- rock-salt lanthanum arsenide, ε<sub>biax</sub> = +1.5% in the (001) plane: vdW-DF-cx E(ε) − E(0) 6.812 meV per atom, mean in-plane stress σ<sub>∥</sub> (positive = tensile) 2.506 GPa
- TiSnS3Se in P3m1: r2SCAN+rVV10 V/N 22 Å^3/atom
- trigonal TiReS<sub>3</sub>Se in P3m1, no. 156: PBE+D3(BJ) total magnetic moment per atom 0.1 μ_B/atom
- LuYAl2O6 in P4/mmm, on the lattice of LaYAl2O6: PBEsol electron band mass 0.46 m0
- InPS2 in P-6m2: PBE V/N 21 Å^3/atom
- orthorhombic ordered W<sub>0.5</sub>Mo<sub>0.5</sub> in Ama2, no. 40, [010] axis strained by +2.4%, remaining dimensions unchanged: PBE electronic density of states near the Fermi level (within about 0.2 eV) 0.440 states/eV per atom, E(ε) − E(0) 11.36 meV per atom, σ (uniaxial, tension positive) 9.423 GPa
- trigonal TiSnS<sub>4</sub> in P-3m1, no. 164, ε<sub>biax</sub> = +2.4% in the (0001) plane: PBE+D3(BJ) (remark: doubtful: the gap is so narrow that the bands may be inverted) electron band mass 0.76 m0
- rhombohedral ordered GeS<sub>0.5</sub>Se<sub>0.5</sub> in R-3m, no. 166, at a pressure of 0.5 GPa: HSE06@PBE (remark: doubtful: the step to a band edge, which was taken from another method's bands, may not hold here) computed band gap 0.0 eV; vs expt.: GeS0.5Se0.5 (alloy, Pnma) at ambient pressure: band gap 1.28 eV (optical absorption)
- alpha-molybdenum disilicide, ε<sub>biax</sub> = +0.75% in the (110) plane: PBE electronic density of states near the Fermi level (within about 0.2 eV) 0.090 states/eV per atom, E(ε) − E(0) 2.359 meV per atom, mean in-plane stress σ<sub>∥</sub> (positive = tensile) 3.774 GPa
- α′-Ag3In in Pm-3m, +1% biaxial strain in the (110) plane: SevenNet-l3i5 (machine-learned potential) (remark: without LO-TO splitting) maximum zone-center phonon frequency (no LO-TO splitting) 127 cm⁻¹
- NiAs-type MoN in P63/mmc, +0.75% uniaxial strain along [0001]: PBE electronic density of states near the Fermi level (within about 0.2 eV) 0.496 states/eV per atom, ⟨v<sub>F</sub>⟩ 6.789 10⁵ m/s, σ (uniaxial, tension positive) 4.823 GPa
- Cu3Pt in Pm-3m: PBEsol lowest q = 0 optical phonon frequency ν<sub>opt</sub> (minus sign if imaginary) 143.7 cm⁻¹
- tetragonal NaAlTe<sub>2</sub> in I4/mcm, no. 140, ε<sub>biax</sub> = -0.5% in the (001) plane: PET-OMAD-S (machine-learned potential) E(ε) − E(0) 0.214 meV per atom, mean in-plane stress σ<sub>∥</sub> (positive = tensile) -0.186 GPa
- Pb4GeSe3Te2 in Cm, on the lattice of Pb4SnSe3Te2: r2SCAN computed band gap 0.7 eV
- monoclinic HfPtS<sub>4</sub> in P2/m, no. 10: PBE+D3(BJ) lowest q = 0 optical phonon frequency ν<sub>opt</sub> (minus sign if imaginary) -83.47 cm⁻¹
- orthorhombic LaYAl<sub>2</sub>O<sub>6</sub> in Imm2, no. 44: PBEsol (remark: without LO-TO splitting) maximum zone-center phonon frequency (no LO-TO splitting) 747 cm⁻¹